Calculated properties

Compound & Space group & System & Functional & Remark & Result & experiment \\
\hline
Nb$_{2}$O$_{5}$ & C2/m & - & vdW-DF-cx & doubtful: it relaxed to a cell whose proportions differ from the given one's by over 8% & shear modulus (Hill average) 25.60 GPa; Young's modulus (Hill average) 67.81 GPa; Poisson's ratio (Hill average) 0.324; longitudinal speed of sound in a polycrystal 5.138 km/s; transverse speed of sound in a polycrystal 2.619 km/s; elastic Debye temperature 340.5 K & Nb2O5 (P2/m): shear modulus 58.5 GPa (polycrystal, 295 K, sonic resonance), Poisson's ratio 0.32 (polycrystal, 295 K, sonic resonance); Nb2O5 (phase not stated): Young's modulus 150 GPa (ceramic, 293 K, hot pressed, approximate value) \\
Au$_{8}$AgZn$_{6}$ (10$\bar{1}$1) surface & R$\bar{3}$ & 11.9 Å film & DFT-HSE06 & doubtful: the cells may differ in a second way, such as a distortion that only some of them made, so their differences needn't come from the stated change & work function 4.37 eV & - \\
V$_{4}$WRu & - & (110)-oriented slab, about 8 Å thick, with Rh for the outermost Ru & DFT-r2SCAN & - & density of states within about 0.2 eV of the Fermi level 0.804 states/eV per atom; spin polarisation near the Fermi level -7.44 %; largest spin moment on one atom 1.209 μB & - \\
Ca3Ga2Ge2 & Immm & (010) surface, 4.4 Å film & DFT-PBEsol & - & density of states within about 0.2 eV of the Fermi level 0.896 states/eV per atom & - \\
BaLa$_{2}$Zn$_{3}$ (101) surface & P4/mmm & 14.3 Å film & PET-MAD-S 1.6 (machine-learned potential) & - & surface energy 0.84 J/m² & - \\
Y$_{2}$ScIn$_{2}$ & P4/mbm & - & DFT-r2SCAN & - & energy of formation -0.55 eV per atom & - \\
AuZn$_{5}$ (10$\bar{1}$0) surface & P$\bar{6}$2m & 4.1 Å film & r²SCAN+SOC & - & work function 4.12 eV & - \\
Cu$_{3}$SbSe$_{4}$ & I$\bar{4}$2m & substitutional cobalt on the antimony site, 1 in 4 & DFT-PBEsol & - & density of states within about 0.4 eV of the Fermi level 0.472 states/eV per atom; spin polarisation near the Fermi level -0.63 %; net spin moment of the cell 0.909 μB; largest spin moment on one atom 0.927 μB & - \\
Mn$_{3}$Sn$_{2}$ & R$\bar{3}$m & - & DFT-PBEsol & not the ground state & energy of formation 0.05 eV per atom & - \\
ordered InTe$_{0.5}$S$_{0.5}$ & - & neutral missing indium atom (next to 1 In and 3 S) in a sheet, 36-atom cell & DFT-r2SCAN & doubtful & work function 5.90 eV & - \\
TiFe$_{2}$Al & P4/mmm & neutral missing titanium atom, 32-atom cell & r²SCAN+rVV10 & doubtful & density of states within about 0.4 eV of the Fermi level 0.617 states/eV per atom; spin polarisation near the Fermi level -9.90 %; net spin moment of the cell 19.9 μB; largest spin moment on one atom 2.514 μB & - \\
LiCNS & Pnma & neutral missing lithium atom, 32-atom cell & B1WC & - & calculated widest gap near the Fermi level 3.941 eV; calculated gap between filled and empty levels 0.000 eV & - \\
K3F2Br & Immm & (100) surface, 8.5 Å film & WC & - & calculated band gap 4.21 eV & - \\
MgAg$_{2}$SiTe$_{3}$S & Cm & - & DFT-HSE06 & - & calculated band gap 1.44 eV & - \\
Ba$_{3}$Sr$_{5}$Mg & Imm2 & - & PET-MAD-S 1.6 (machine-learned potential) & - & energy of formation 0.04 eV per atom & - \\
ScTl$_{5}$S$_{4}$ & C2/m & 2D sheet, 1 layer & r²SCAN+rVV10 & - & mean electron mass 0.27 electron masses & - \\